DFT results

[GGA-PBE] ε-Fe, (0001)-oriented surface, 3.8 Å thick film (remark: doubtful): density of states within about 0.2 eV of the Fermi level = 2.053 states/eV per atom
[LDA] CuAl5 (space group Cmmm, No. 65), (100)-oriented surface, 5.9 Å thick film: density of states within about 0.2 eV of the Fermi level = 0.438 states/eV per atom
[GGA-PBE] tetragonal Fe2As: density of states within about 0.2 eV of the Fermi level = 0.899 states/eV per atom, spin polarisation near the Fermi level = -68.31 %, largest spin moment on one atom = 2.490 μB [measured: ordered moment 1.28 μB (Cu2Sb type, for Fe, M(I) site)]
[GGA-PBEsol] Heusler VMn2Al (space group Fm-3m) (remark: doubtful): density of states within about 0.2 eV of the Fermi level = 0.717 states/eV per atom, mean Fermi velocity = 2.222 10⁵ m/s, spin polarisation near the Fermi level = -91.41 %, largest spin moment on one atom = 1.309 μB [measured: ordered moment 1.5 μB (for Mn, give or take 0.3, by neutron diffraction)]
[LDA] L10 AuCu, (110)-oriented surface, 6.1 Å thick film: density of states within about 0.2 eV of the Fermi level = 0.322 states/eV per atom
[LDA] Nb2GaC (space group P63/mmc, No. 194), (10-10)-oriented surface, 5.4 Å thick film: density of states within about 0.2 eV of the Fermi level = 0.530 states/eV per atom
[vdW-DF] 1T-TiSe2, 2D sheet, 2L: density of states within about 0.2 eV of the Fermi level = 0.254 states/eV per atom
[GGA-PBEsol] Fe4Co (space group C2/m, No. 12) (remark: doubtful): density of states within about 0.2 eV of the Fermi level = 0.789 states/eV per atom